Calculated properties

ThGeTe in #129 by r2SCAN+rVV10 → V/N 27 Å^3/atom
Cs13S2 in R-3 by DFT-r2SCAN → V/N 90 Å^3/atom
SrNiO2 in Cmcm by r2SCAN+U+rVV10 → V/N 14 Å^3/atom [lab value: volume = 14.34 Å³/atom (diffraction)]
Li₂Mg₆Si₃ in #71 by DFT-r2SCAN → V/N 19 Å^3/atom
RbTlCl2 in P4/mmm by r2SCAN+rVV10 → V/N 28 Å^3/atom
Re₃B₂ in #164 by r2SCAN+rVV10 → V/N 11 Å^3/atom
LaRu₂P₂ in #139 by DFT-r2SCAN → V/N 18 Å^3/atom
K₂Rh₄P₃ in #139 by DFT-r2SCAN → V/N 22 Å^3/atom